Computed values

Co1 Mo1 Ni1 Si6 [I4mm], +3% (001) biaxial strain by DFT-PBE → DOS within ~0.2 eV of E_F 0.371 states/eV per atom, elastic strain energy 15.78 meV atom⁻¹, mean in-plane stress (negative in compression) 5.886 GPa
Fe1 In1 N1 P1 [Pmm2], -3% (001) biaxial strain by DFT-r2SCAN (remark: doubtful) → DOS within ~0.2 eV of E_F 0.473 states/eV per atom
tetragonal SnO, -2.25% (001) biaxial strain by rev-vdW-DF2 → DOS within ~0.2 eV of E_F 0.056 states/eV per atom
L10 CoPt [P4/mmm] by LDA (VWN) → DOS within ~0.2 eV of E_F 1.148 states/eV per atom, spin polarization around the Fermi energy -59.17 %, maximum site-projected spin moment 1.799 Bohr magnetons; vs experimental value: ordered moment = 1.7 μB (for Co, on a powder)
Cu2PI [R-3m], on the lattice of Mn2PI by DFT-PBEsol → DOS within ~0.2 eV of E_F 0.528 states/eV per atom, average Fermi velocity 6.591 10⁵ m/s
CoCuAl2 [P4/mmm] by DFT-PBEsol → DOS within ~0.2 eV of E_F 0.489 states/eV per atom, average Fermi velocity 4.447 10⁵ m/s, arithmetic mean of the Voigt and Reuss shear moduli 78.26 GPa, Hill-averaged Young's modulus 201.7 GPa, C11 233.4 GPa, C12 120.9 GPa
C1 W1 [P63mc] by DFT-PBE → DOS within ~0.2 eV of E_F 0.246 states/eV per atom, average Fermi velocity 3.398 10⁵ m/s
Ti4Si3Ge [P2/m], -1.5% uniaxial strain along [100] by DFT-PBE → DOS within ~0.2 eV of E_F 0.527 states/eV per atom, elastic strain energy 1.318 meV atom⁻¹, tension-positive uniaxial stress -1.599 GPa
TiC [P63mc] by DFT-r2SCAN (remark: doubtful) → DOS within ~0.2 eV of E_F 0.110 states/eV per atom
ordered Al0.5In0.5P [P-3m1] by PBEsol+D3(BJ) → DOS within ~0.2 eV of E_F 0.401 states/eV per atom
WMo [Cmmm], -2% biaxial strain in the (001) plane by DFT-PBE (remark: doubtful: the k-mesh, or the interpolation on it, may be too coarse) → DOS within ~0.2 eV of E_F 0.569 states/eV per atom
Ni2Ge [P63/mmc], at 3 GPa by TPSS → DOS within ~0.2 eV of E_F 0.596 states/eV per atom
ZrSc3N4 [Pm-3m] by DFT-r2SCAN → DOS within ~0.2 eV of E_F 0.139 states/eV per atom, arithmetic mean of the Voigt and Reuss shear moduli 178.5 GPa, Hill-averaged Young's modulus 425.1 GPa, C11 471.4 GPa, C12 108.4 GPa, C44 176.5 GPa
Ag1 Al2 Ni1 [R3m] by PBE+D2 → DOS within ~0.2 eV of E_F 0.497 states/eV per atom, average Fermi velocity 5.263 10⁵ m/s
Ge1 Re1 Ti1 [P-62m] by DFT-r2SCAN → DOS within ~0.2 eV of E_F 0.215 states/eV per atom
Ni1 Pd1 Pt2 Si4 [Pm], +1.2% shear deformation between [100] and [010] by DFT-PBEsol → DOS within ~0.2 eV of E_F 0.260 states/eV per atom, elastic strain energy 0.509 meV atom⁻¹, shear stress component 0.986 GPa